Computed values

formula; space group; case; expt.; functional; cell volume per atom [Å^3/atom]
PNbAs2I2; Imm2; -; -; PBEsol; 26.4
Sr3ZnV2O9; P-3m1; -; -; PBE+U; 12.2
ordered W0.75Mo0.25O3; P4/mmm; +0.5% biaxial strain in the (001) plane; -; PBEsol; 13.9
BaSr2Ti3O9; P4/mmm; -; -; PBEsol; 12.1
Pt7Ni; P2/m; -; -; MEAM (force field); 14.6
Ge3C2S2; P3; +1% biaxial strain in the (0001) plane; -; PBEsol; 19.2
Pt; Fm-3m; -; volume = 15.08 Å³/atom (diffraction); GFN1-xTB (tight binding); 17.3
HfSnS2Se2; P3m1; -; -; PBE+D3(BJ); 23.6
BaPbSn2O6; Fm-3m; -; -; PBE; 14.4
TiV4Si3; I4/mcm; -2.4% biaxial strain in the (001) plane; -; PBE; 13.0
TiNi; P4/nmm; +2% biaxial strain in the (001) plane; unstrained TiNi (P21/m): volume = 13.69 Å³/atom (diffraction); LDA; 13.0
SnS2; I-42d; -; -; PBE+D3(BJ); 26.5
Hg5Sn; R32; +3% uniaxial strain along [0001]; -; PBE; 26.7
Ta2Nb2Mo2C3; C2/m; -; -; MACE-MPA-0 (machine-learned potential); 13.4
ZnO; P42/mnm; at 1.5 GPa; ZnO (P63mc) at ambient pressure: volume = 11.90 Å³/atom (298 K, diffraction); PBEsol; 12.3
Ge2Al2Se5; P-3m1; -; -; rev-vdW-DF2; 22.0
Co2P; Fm-3m; +0.75% biaxial strain in the (001) plane; unstrained Co2P (Pnma): volume = 10.92 Å³/atom (diffraction); LDA; 11.0
GeSi3O8; C2; -; -; LDA; 12.9
K4AsF; R-3m; -; -; PBEsol; 29.8
Sr2HfSnO6; C2/m; +2% biaxial strain in the (001) plane; -; PBE; 14.1
MoB2; P63/mmc; -; MoB2 (P6/mmm): volume = 8.14 Å³/atom (diffraction); PBE; 9.2
C15 YPt2; -; -; volume = 18.22 Å³/atom (diffraction); PBEsol; 18.2
BaSrHfTiO6; Pmmm; -; -; SevenNet-0 (machine-learned potential); 13.6
ScAgSn2O6; I-42m; -; -; PET-OMat-S (machine-learned potential); 12.5